Calculated properties

PdCu$_3$ intermetallic (P6$_3$/mmc, No. 194) was studied in PBEsol, where its average volume per atom equals 12.2 Å³/atom. Measurements on PdCu3 (P4/mmm) find a volume of 12.50 Å³/atom (diffraction).
NbAg$_2$Au$_2$ intermetallic (Cm, No. 8) was studied in HSE06, where its average volume per atom equals 17.3 Å³/atom.
Within GAM, cubic ZrO2 (Fm-3m) is found to have an average volume per atom of 11.3 Å³/atom. In experiments on it, the volume is 11.34 Å³/atom (diffraction).
Within r2SCAN+D3(BJ), the magnesium thallium selenide MgTl$_2$Se$_4$ (R$\bar{3}$m, No. 166) is found to have an average volume per atom of 28.1 Å³/atom.
Within MACE-MPA-0+D3(BJ) (machine-learned potential), N (C222$_1$, No. 20) (under an applied pressure of 2 GPa) is found to have an average volume per atom of 18.5 Å³/atom.
Within LDA, the titanium tantalum carbide Ti$_7$TaC$_4$ (R3m, No. 160) is found to have an average volume per atom of 12.8 Å³/atom.
ordered Si$_{0.5}$Sn$_{0.5}$ (P$\bar{6}$m2, No. 187) (under biaxial strain of +1.6% in the (0001) plane) was studied in MACE-MPA-0 (machine-learned potential), where its average volume per atom equals 28.3 Å³/atom.
Ti4Ni4In2BiSb (I-4) (-1.5% biaxial strain in the (001) plane) was studied in PBEsol, where its average volume per atom equals 16.8 Å³/atom.
Within HSE06, Lu2In (P63/mmc) is found to have an average volume per atom of 26.7 Å³/atom.
Within r2SCAN, SrAgSi3 (I4mm) (+1.2% biaxial strain in the (110) plane) is found to have an average volume per atom of 20.0 Å³/atom.
Mg3CuGa3Ge2 (P-62m) was studied in LDA, where its average volume per atom equals 17.0 Å³/atom.
Within LDA, ordered Mg$_{0.5}$Zn$_{0.5}$O (R3m, No. 160) (under biaxial strain of +1.2% in the (10$\bar{1}$0) plane) is found to have an average volume per atom of 11.7 Å³/atom.
Within r2SCAN, the cesium cadmium phosphide CsCdP (P6$_3$/mmc, No. 194) is found to have an average volume per atom of 32.8 Å³/atom.
the barium beryllium phosphide BaBe$_2$P$_2$ (I4/mmm, No. 139) was studied in MACE-MPA-0 (machine-learned potential), where its average volume per atom equals 18.5 Å³/atom.
Within optPBE-vdW, Zr$_2$Zn$_2$GaSn intermetallic (P$\bar{6}$m2, No. 187) is found to have an average volume per atom of 18.9 Å³/atom.
HfNiCuIn intermetallic (F$\bar{4}$3m, No. 216) was studied in LDA, where its average volume per atom equals 14.7 Å³/atom.